rhombohedral Bi₂Se₃ by PBE, Reuss's bound, as under hydrostatic pressure → B0 3 GPa [measured: bulk modulus 32.9 GPa (powder, equation-of-state fit)]
LaB₆ (space group Pm3̄m) by LDA → B0 190 GPa [measured: bulk modulus 173 GPa (CaB6 type)]
Si2ON2 (space group Cmc21) by HSE06+D3 → B0 123 GPa
AlB2-type VB₂ (space group P6/mmm) by BLYP → B0 260 GPa [measured: bulk modulus 286 GPa]
rock-salt MgS by HSE06 → B0 80 GPa [measured: bulk modulus 78.9 GPa (powder, high-pressure equation of state)]
kosmochlor (NaCrSi₂O₆) by PBE+U → B0 118 GPa [measured: bulk modulus 134 GPa (with a fitted pressure derivative of 2.0, by high-pressure x-ray diffraction, on a single crystal)]
zircon ErVO₄ by r²SCAN+rVV10 → B0 156 GPa [measured: bulk modulus 136 GPa (from Brillouin-scattering elastic constants)]
Fe7C3 (space group Pnma) by r²SCAN+D4 → B0 254 GPa [measured: Fe7C3 (hexagonal, ferromagnetic, P63mc): bulk modulus 186 GPa (300 K, powder XRD in diamond-anvil cell)]
MgCr₂O₄ (space group Cmcm) by PBE+D3 → B0 193 GPa [measured: bulk modulus 185.4 GPa (with its pressure derivative fixed at 4, by x-ray diffraction under pressure)]
β-brass (CuZn) (space group Pm-3m) by MS2 → B0 140 GPa [measured: bulk modulus 116.2 GPa (from measured elastic constants)]
alpha-Mg₃Bi₂ by r²SCAN+rVV10 → B0 42 GPa [measured: bulk modulus 37 GPa (trigonal CaAl2Si2-type, 300 K, equation of state fit to powder XRD)]
C49 ZrSi₂ by MS2 → B0 131 GPa
pyrochlore Yb₂Ti₂O₇ by B3LYP → B0 201 GPa [measured: bulk modulus 219 GPa (high-pressure X-ray diffraction)]
scheelite-type CaMoO₄ (space group I4₁/a) by r²SCAN+D4 → B0 87 GPa [measured: bulk modulus 81 GPa (powellite, single crystal, 298 K, adiabatic)]
chalcopyrite CuInSe₂ by HSE06 → B0 57 GPa [measured: bulk modulus 72 GPa (X-ray diffraction in a diamond anvil cell)]
scheelite-type PbMoO₄ by r2SCAN → B0 75 GPa [measured: bulk modulus 64 GPa (scheelite type, 298 K, K' fixed at 4)]
delafossite CoPdO₂ (space group R3̄m) by vdW-DF3-opt2 → B0 218 GPa [measured: bulk modulus 224 GPa (3-layer polytype, powder, high-pressure XRD to 10 GPa)]
zinc-blende HgTe by r2SCAN → B0 40 GPa [measured: bulk modulus 42.3 GPa]
szomolnokite (FeSO₄·H₂O) by r²SCAN0 → B0 52 GPa [measured: bulk modulus 45 GPa (high-pressure diffraction)]
β-K₂SO₄ by PBE → B0 26 GPa
rock-salt EuSe by LAK → B0 38 GPa [measured: bulk modulus 52 GPa (high-pressure compression)]
rock-salt LaS (space group Fm-3m) by r²SCAN0 → B0 89 GPa [measured: bulk modulus 83 GPa (fcc)]
α-Sn (space group Fd3̄m) by BLYP → B0 28 GPa [measured: bulk modulus 43 GPa (diamond cubic (alpha))]
sylvanite (AgAuTe₄) by B3LYP, Reuss's bound, as under hydrostatic pressure → B0 17 GPa [measured: bulk modulus 41.1 GPa (low-pressure monoclinic P2/c, single crystal, 300 K, high-pressure XRD)]